Computed values

Ta2W4C3N3 (P3m1)
functional: r²SCAN
elastic constant C33: 861.2 GPa
elastic constant C44: 220.8 GPa
Poisson's ratio (Hill average): 0.233
longitudinal speed of sound in a polycrystal: 6.756 km/s
transverse speed of sound in a polycrystal: 3.984 km/s
elastic Debye temperature: 598.9 K

V2MoGe6 (C222, No. 21)
functional: WC
density of states within about 0.2 eV of the Fermi level: 0.529 states/eV per atom

Pt2Se3 (R-3m, No. 166)
functional: rVV10
remark: without LO-TO splitting
top optical phonon: 190 cm⁻¹

SiC (P3m1)
functional: r²SCAN-L
volume: 10.3 Å³ per atom
experiment: SiC (R3m): volume = 10.33 Å³/atom (diffraction)

Pb3GeO8 (P2, No. 3), biaxial ε_∥ = -3%, (001) plane
functional: HSE
calculated smallest direct gap: 0.754 eV

Cd3SnTe4 (Pm-3m, No. 221), +1.5% [110]/[001] shear strain
functional: DFT-LDA
density of states within about 0.2 eV of the Fermi level: 0.209 states/eV per atom
energy relative to the unstrained cell: 0.387 meV/atom
shear stress: 0.313 GPa

CoNi4Al5 (P3m1, No. 156), P = 8 GPa
functional: r²SCAN
remark: doubtful
volume: 11.9 Å³ per atom

GeSi7C2 (Imm2), at 6 GPa
functional: GGA-PBEsol
lattice constant a: 2.925 Å
lattice constant b: 20.28 Å
lattice constant c: 4.611 Å
density: 3.561 g/cm³
mean distance to the nearest neighbour: 2.070 Å
shortest distance from C to its first shell of neighbours: 1.838 Å

LiTCB (LiBC4N4) (P-43m, No. 215)
functional: SCAN+rVV10
volume: 16.2 Å³ per atom

Mg3TeSe2 (Immm)
functional: GGA-PBEsol
longitudinal speed of sound in a polycrystal: 4.976 km/s
transverse speed of sound in a polycrystal: 2.952 km/s
elastic Debye temperature: 346.9 K

L12 Pt3Ag
functional: GGA-PBEsol
volume: 15.3 Å³ per atom
experiment: volume = 14.83 Å³/atom (diffraction)

CsCaBiBr6 (P-31c)
functional: PET-OMAD-S (machine-learned potential)
volume: 41.8 Å³ per atom

LaCe2Sn3Bi6 (C2/m, No. 12), under uniaxial strain of +3% in the [010] direction, other dimensions fixed
functional: HSE
calculated band gap: 0.00 eV

Ba2SrI6 (P-62m, No. 189), -1.6% axial strain in the [11-20] direction
functional: r²SCAN
calculated band gap: 3.33 eV

ordered Hf0.25Zr0.75CoPtIn (P-43m, No. 215), tetrahedral spin order
functional: r²SCAN
net moment: 0.00 μB per atom

CSi5 (R32, No. 155)
functional: HSE
lattice constant a: 6.165 Å
lattice constant c: 17.59 Å
density: 2.623 g/cm³
mean distance to the nearest neighbour: 2.028 Å
shortest distance from C to its first shell of neighbours: 1.734 Å
longest distance from C to its first shell of neighbours: 1.734 Å

C6Cl2N4S2 (P21/c, No. 14), P = 6 GPa
functional: r²SCAN+SOC
hole mass (harmonic mean over directions): 2.396 m_e

ordered Sn0.5Ge0.5O2 (Cmmm, No. 65), biaxial ε_∥ = +1.2%, (100) plane
functional: mBEEF
volume: 10.9 Å³ per atom

SnHg2ZnTe4 (R3m, No. 160)
functional: GGA-PBEsol
volume: 26.9 Å³ per atom

C10H4Br2N4S4 (P21/c, No. 14), P = 3 GPa
functional: rVV10
volume: 13.1 Å³ per atom
experiment: C10H4Br2N4S4 (P21/c) at ambient pressure: volume = 15.41 Å³/atom (296 K, diffraction)

uranium monoantimonide (USb) (Pm-3m, No. 221)
functional: GGA-PBEsol
bulk modulus: 94 GPa
experiment: bulk modulus = 84 GPa (8-coordinate, high-pressure phase)

Ag2HgGeS4 (Pmn21, No. 31), at the lattice parameters of Ag2HgGeSe4
functional: HSE12s
calculated band gap: 1.29 eV

NaScBi2O6 (R3, No. 146)
functional: HSE
calculated band gap: 1.88 eV

CsKCdPb (Ama2)
functional: GGA-PBEsol
shear modulus (Hill average): 5.65 GPa
Young's modulus (Hill average): 14.75 GPa
Poisson's ratio (Hill average): 0.305
longitudinal speed of sound in a polycrystal: 2.030 km/s
transverse speed of sound in a polycrystal: 1.076 km/s

Na2HfCl4Br2 (C2/m, No. 12)
functional: DFT-LDA
calculated smallest direct gap: 3.689 eV

C6H11F6N2P (P21/c, No. 14)
functional: rVV10
remark: without LO-TO splitting
top optical phonon: 3233 cm⁻¹

carbon dioxide (CO2) (Pnma, No. 62), P = 0.5 GPa
functional: HSE06+D3
calculated band gap: 8.42 eV

A15 V3Ir
functional: DFT-LDA
volume: 12.9 Å³ per atom
experiment: volume = 13.70 Å³/atom (diffraction)

Cu2MoTe4 (I-42m, No. 121)
functional: r²SCAN+rVV10
energy of formation: -0.12 eV per atom

Au2SnSb (P4/mmm), +0.8% uniaxial strain along [110]
functional: PBEsol+D3
density of states within about 0.2 eV of the Fermi level: 0.450 states/eV per atom
mean Fermi velocity: 11.25 10⁵ m/s

Fe2Co7 (P-62m, No. 189)
functional: optPBE-vdW
remark: doubtful: it includes the strain energy of another functional's geometry
energy of formation: 0.06 eV per atom

Ba2IrScO6 (Fm-3m, No. 225)
functional: PET-OMat-S (machine-learned potential)
volume: 13.9 Å³ per atom